tetragonal NbZr2O6 in I4/mmm, #139, (110) in-plane biaxial strain of +3.6% by GGA-PBEsol -> length of lattice vector a 3.599 Å, c 15.54 Å, volumetric mass density 6.135 g/cm³, mean nearest-neighbor separation 2.209 Å, shortest Zr–X distance (X in the first shell) 2.225 Å, longest center-to-vertex distance in the Zr coordination polyhedron 2.231 Å
monoclinic CaMn4BiO7 in C2, #5 by PBE+U -> magnetization M 0.00 μB per atom
LaLuO2S in P3m1 by PBE0@PBE -> calculated bandgap energy 4.73 eV
tetragonal SiO2 (silicon dioxide) in I41/amd, #141 by PBE0@PBE -> calculated lowest direct bandgap 9.697 eV [experiment: SiO2 (P42/mnm): optical gap = 8.75 eV (single crystal, 290 K, optical absorption threshold)]
cubic AgCu2Sn in F-43m, #216, P = 4 GPa by GGA-PBEsol -> electronic DOS in a window of about ±0.2 eV centered on the Fermi energy 0.210 states/eV per atom, average Fermi velocity 12.59 10⁵ m/s
monoclinic Cd6TeS3Se2 in Cm, #8 by GGA-PBE -> calculated bandgap energy 0.44 eV
SnGeTe2, nanosheet by HSE06@PBE -> valence band maximum below the vacuum level 4.65 eV
tetragonal Li3PS4 (lithium orthothiophosphate) in I-42m, #121, [110] axis strained by +2%, remaining dimensions unchanged by HSE06@PBE -> calculated bandgap energy 3.99 eV
tetragonal La2ScAlO6 in P4/mmm, #123 by HSE06 -> calculated bandgap energy 4.32 eV
orthorhombic FePt3Co2 in Pmmm, #47 by WC (remark: doubtful: the average over energy may be far from the value at the Fermi level itself, and can even change the other way) -> electronic DOS in a window of about ±0.4 eV centered on the Fermi energy 1.071 states/eV per atom, degree of spin polarisation around EF -57.98 %
monoclinic Pt8Ge3Si5 in Pm, #6, (001) in-plane biaxial strain of -0.5% by PET-MAD-S 1.6 (machine-learned potential) -> strain energy 0.500 meV atom⁻¹, average in-plane stress (tensile positive) -1.063 GPa
γ-trisilicon tetranitride in Fd-3m, #227 by GGA-PBE -> volume per atom 8.4 Å^3/atom [experiment: Si3N4 (P63/m): volume = 10.42 Å³/atom (diffraction)]
Ti2NbVN4 in C2/m, +1.6% biaxial strain in the (100) plane, other dimensions held by GGA-PBE -> electronic DOS in a window of about ±0.2 eV centered on the Fermi energy 0.479 states/eV per atom
rhombohedral ScBiMn2O6 in R3, #146 by GGA-PBEsol -> max. atomic spin moment ms 3.919 μB
scrutinyite-type stannic oxide by PET-OMat-S (machine-learned potential) -> volume per atom 12.4 Å^3/atom [experiment: SnO2 (P42/mnm): volume = 11.91 Å³/atom (diffraction)]
tetragonal AlTaCo6 in P4/mmm, #123 by LDA -> electronic DOS in a window of about ±0.2 eV centered on the Fermi energy 1.293 states/eV per atom, degree of spin polarisation around EF -23.44 %, max. atomic spin moment ms 0.637 μB
monoclinic MoCrSb4 in P2/m, #10 by revTPSS -> electronic DOS in a window of about ±0.4 eV centered on the Fermi energy 0.728 states/eV per atom, max. atomic spin moment ms 2.743 μB
K2NaAlF6 in Fm-3m, +2% biaxial strain in the (111) plane, other dimensions held by GGA-PBEsol (remark: doubtful) -> hole effective mass (harmonic mean over directions) 3.888 m_0
cubic C (carbon) in Fd-3m, #227 by LDA (remark: without LO-TO splitting) -> top zone-centre optical mode 1323 cm^-1 [experiment: highest zone-centre phonon = 1332 cm⁻¹ (diamond, single crystal, T2g, Raman)]
orthorhombic SnGeO4 in Pmn21, #31, [100] axis strained by +4.5%, remaining dimensions unchanged by GLLB-SC -> calculated bandgap energy 2.18 eV
orthorhombic CdHg2Se3 in C222, #21 by Stillinger-Weber (force field) -> incompressibility 52 GPa
Co4HfZrSi4 in C2/m, -2.4% biaxial strain in the (001) plane, other dimensions held by GGA-PBEsol -> calculated bandgap energy 0.00 eV
Mn2Sb in P4/nmm, spins ferromagnetic by GGA-PBEsol -> length of lattice vector a 3.872 Å, volumetric mass density 8.165 g/cm³ [experiment: Mn2Sb (C38, P4/nmm): a = 4.08, c = 6.55 Å; Mn2Sb (P4/nmm): density = 7 g/cm³]
cubic LuYOsMg in F-43m, #216 by r²SCAN -> volume per atom 21.3 Å^3/atom